RbAgZnS$_2$ [Cmme]; GGA-PBEsol; calculated width of the largest electronic gap close to E$_F$ 1.844 eV; calculated energy separation between the highest filled and lowest empty states 1.844 eV [measured: RbAgZnS2 (alloy, I4/mmm): band gap 2.05 eV (UV-vis diffuse reflectance)]
Y2Pt2Sn [P4/mbm], (100) surface, 7.6 Å film; HISS+SOC; electron work function 3.4 eV
zirconium trialuminide [C2/m], Sc dopant on a Zr site, 1 of 8 replaced; rev-vdW-DF2 (remark: doubtful: it includes the strain energy of another functional's geometry); energy of substitution 0.1 eV
ZrSc$_2$Ir$_6$Co$_3$ [C2/m]; r²SCAN; total magnetic moment per atom 0.6 Bohr magnetons per atom
Zn$_2$PBr [P$\bar{4}$m2], neutral P antisite on the Zn site, periodic cell with 32 atoms; HSE; calculated width of the largest electronic gap close to E$_F$ 1.256 eV; calculated energy separation between the highest filled and lowest empty states 1.256 eV; net spin magnetisation per cell 1 μB; maximum local spin moment 0.379 μB
Pt$_2$CuIn$_4$(10$\bar{1}$1) slab [R$\bar{3}$m], d$_{slab}$ = 3.7 Å; HSEsol; DOS within ~0.2 eV of E$_F$ 0.468 states/eV per atom
PtNi$_2$B(001) slab [Cmcm], d$_{slab}$ = 10.5 Å; PET-OMat-S (machine-learned potential); surface energy per unit area 1.8 J/m^2
Nb$_8$AsP$_7$ [Cmm2], neutral As antisite on the P site (site 4 of 4), periodic cell with 32 atoms; GGA-PBEsol; DOS within ~0.4 eV of E$_F$ 0.264 states/eV per atom
linzhiite (iron disilicide), Cd dopant on a Fe site, 1 of 8 replaced; OFR2; DOS within ~0.4 eV of E$_F$ 0.346 states/eV per atom; near-E$_F$ spin polarization 42.66 %; net spin magnetisation per cell 3.779 μB; maximum local spin moment 0.725 μB
Sc$_4$Ag$_2$ZnGa(11$\bar{2}$0) slab [R$\bar{3}$m], d$_{slab}$ = 11.8 Å; HSE; DOS within ~0.2 eV of E$_F$ 0.578 states/eV per atom
NiAs-type PtSn [P63/mmc], Bi substituting for Sn, 1 in 16; LAK; DOS within ~0.4 eV of E$_F$ 0.355 states/eV per atom
Pd$_3$AuSb$_8$ [R$\bar{3}$], Bi dopant on a Sb site (next to 1 Au, 2 Pd and 1 Sb), 1 of 16 replaced; r2SCAN+rVV10+SOC; DOS within ~0.4 eV of E$_F$ 0.339 states/eV per atom
hexagonal Zr4InSiC2 [P-6m2, No. 187], neutral Zr(In), 32-atom cell, μ_i = μ_i(pure element); PET-OMat-S (machine-learned potential); E$_{form}$ 1.1 eV
Pd$_8$Ga$_6$SnGe [R3]; SG4 (remark: doubtful: it includes the strain energy of another functional's geometry); formation energy from the elements -0.7 eV/atom
CuInSeS [P1]; PBEsol+U; calculated energy band gap 0.0 eV [measured: CuInSeS (alloy, I-42d): band gap 1.2 eV]
TiNbI6 [C2/m, #12]; rev-vdW-DF2; calculated energy band gap 0.0 eV
Ti$_5$Hf$_2$C$_2$N$_5$ [P$\bar{1}$], neutral N vacancy (next to 6 Ti), 28-site supercell, all Δμ = 0 relative to the elemental phases; DFT-LDA (remark: doubtful: it includes the strain energy of another functional's geometry); E$_{form}$ 3.5 eV
Ag$_4$Zn$_5$Al(110) slab [P4/mmm], d$_{slab}$ = 7.9 Å; r²SCAN (remark: doubtful: the k-mesh, or the interpolation on it, may be too coarse); average nearest-neighbor distance ⟨d$_{NN}$⟩ 2.734 Å; slab thickness between the outermost nuclei 6.151 Å; minimum interatomic distance 2.665 Å
MgSc$_3$Ir$_2$(110) slab [P4/mmm], d$_{slab}$ = 8.8 Å; r²SCAN; electron work function 3.7 eV
TiNbSi4 [C2/m], W substituting for Nb, 16.7% W; GGA-PBEsol; DOS within ~0.4 eV of E$_F$ 0.429 states/eV per atom
Y$_6$AuAg$_5$(001) slab [P2/m], d$_{slab}$ = 7.6 Å; r²SCAN; surface energy per unit area 1.1 J/m^2
SnSeTe(010) slab [Pnma], d$_{slab}$ = 4.0 Å; rev-vdW-DF2 (remark: doubtful); DOS within ~0.2 eV of E$_F$ 0.857 states/eV per atom
CaZn$_4$Al$_2$ [I4/mmm], neutral Ca vacancy, periodic cell with 28 atoms; HSE; DOS within ~0.4 eV of E$_F$ 0.283 states/eV per atom
Rh7Co [Fm-3m], Fe substituting for Co, 1 in 4; r²SCAN (remark: not the ground state); energy of substitution -0.6 eV